tetragonal aluminium phosphide (#136), -1.5% axial strain in the [001] direction by PBEsol -> energy relative to the unstrained structure 1.900 meV atom⁻¹, tension-positive uniaxial stress -1.869 GPa
trigonal Mg3Cd5S5Te3 (#156) by PBEsol -> bulk modulus B0 49 GPa
tetragonal thallium(I) fluoride (#129) by HSE12s -> calculated E_gap 3.57 eV
tetragonal Zn2OS (#122) by MACE-MPA-0+D3(BJ) (machine-learned potential) -> bulk modulus B0 94 GPa
PtNi5 (P4/mmm) by LDA (remark: doubtful: it includes the strain energy of another functional's geometry) -> formation energy 0.04 eV per atom
orthorhombic NaO2Cl (#63) by r2SCAN+D4 -> lowest Γ-point phonon frequency excluding acoustic modes (imaginary reported as negative) -80.81 cm^-1, one-third of the trace of the high-frequency dielectric tensor 2.624, n_avg (long-wavelength limit, mean over directions) 1.620
EuGe2-type barium disilicide, under biaxial strain of +0.75% in the (10-10) plane by HSE06 -> lowest Γ-point phonon frequency excluding acoustic modes (imaginary reported as negative) 136.6 cm^-1
PbCl2 (P21/m), +1% biaxial strain in the (100) plane by HSE06 -> unit-cell edge length a 5.529 Å, lattice parameter b 4.608 Å, lattice constant c 7.647 Å, ρ 5.018 g/cm³, average nearest-neighbor distance 2.891 Å, shortest bond length from Pb to its first coordination sphere 2.886 Å; vs measured: unstrained PbCl2 (cotunnite, Pnma): density 5.98 g/cm³
orthorhombic LaCoRh (#74), with the lattice vectors of LaIrRh by PBEsol -> net magnetization 0.30 Bohr magnetons per atom
cubic LuAl (#221) by r²SCAN -> density of states within about 0.2 eV of the Fermi energy 0.372 states/eV per atom, average Fermi velocity 7.057 10⁵ m/s, GH 41.43 GPa, aggregate Young's modulus Y (VRH) 104.3 GPa, elastic stiffness constant C11 90.76 GPa, elastic stiffness constant C12 62.86 GPa
stannite Cu2CdSiTe4 (#121), uniaxial strain ∥ [100]: -3%, transverse dimensions constant by PET-MAD-S 1.6 (machine-learned potential) (remark: without LO-TO splitting) -> ω_max(Γ) 359 cm^-1
trigonal MgZn2O3 (#156), at 5 GPa by PBE0 -> calculated smallest valence-to-conduction band gap at the same k-point 3.764 eV; vs measured: MgZn2O3 (alloy, P63mc): band gap 3.99 eV (film, optical transmission)
rhombohedral H3SBr (#160), +1.5% axial strain in the [1-100] direction by r2SCAN+D3(BJ) (remark: doubtful: it relaxed to a cell whose proportions differ from the given one's by over 8%) -> energy relative to the unstrained structure 0.249 meV atom⁻¹, tension-positive uniaxial stress 0.360 GPa
trigonal ordered Hf0.5Zr1.5In (#164) by optB88-vdW -> calculated E_gap 0.00 eV
triclinic CuGeF6 (#2), under biaxial strain of -0.5% in the (001) plane by MS-B86bl -> maximum local spin moment 0.808 μ_B
cubic AgNiP (#216) by WC -> volume per atom 14.7 Å³ per atom
hexagonal HfCu2 (#191), under biaxial strain of +2.25% in the (0001) plane by LDA (remark: without LO-TO splitting) -> ω_max(Γ) 227 cm^-1
hexagonal IrRu3 (#194) by MS0 -> volume per atom 13.4 Å³ per atom
tetragonal BeAu2 (#139) by PBEsol -> e-ph resistivity at room temperature (I ∥ ab) 7.086 μΩ·cm, e-ph resistivity at room temperature (I ∥ c) 7.054 μΩ·cm, electron-phonon mass enhancement parameter λ 0.428, electronic MFP λe (T = 300 K) 12.62 nm
tetragonal CsCd4P2As (#123) by LDA (VWN) -> electron band mass 0.05 m_0
triclinic Tl2H2TeSe (#2) by r2SCAN+D3(BJ) -> volume per atom 28.1 Å³ per atom
Cs2InCl5 (I4mm) by DD-r2SCANH -> calculated E_gap 7.12 eV
cubic Hf3TiRh4Bi4 (#215) by AM05 (remark: without LO-TO splitting) -> ω_max(Γ) 212 cm^-1
cubic ZrRu2Ge (#225) by r²SCAN -> volume per atom 15.2 Å³ per atom
BeCdSn2Sb2As2 (Fmm2) by MGGAC -> density of states within about 0.4 eV of the Fermi energy 0.042 states/eV per atom
rhombohedral BaBi2B2O7 (#155) by SevenNet-l3i5+D3(BJ) (machine-learned potential) -> volume per atom 14.6 Å³ per atom
Zr3SiSe (Cmcm), +2.4% biaxial strain in the (001) plane, other dimensions held by LDA -> density of states within about 0.2 eV of the Fermi energy 0.715 states/eV per atom
Pd4InGa3Sn4 (P-43m) by PET-OMat-S (machine-learned potential) -> polycrystalline transverse sound velocity 1.241 km s⁻¹, Debye temperature ΘD from the average sound velocity 151.2 K
hcp Ag (P63/mmc) by r²SCAN -> volume per atom 17.3 Å³ per atom; vs measured: volume 17.81 Å³/atom (diffraction)
V2MoIr (Fm-3m) by SG4 -> formation energy -0.35 eV per atom
tetragonal TiCu2Ni2 (#139), with the lattice vectors of TiCu2Al2 by PBEsol -> density of states within about 0.2 eV of the Fermi energy 1.296 states/eV per atom, spin polarization near the Fermi level -27.61 %, maximum local spin moment 0.592 μ_B
monoclinic Rb4Pd2As3P (#6) by PBEsol (remark: doubtful) -> static dielectric constant ε0 12.5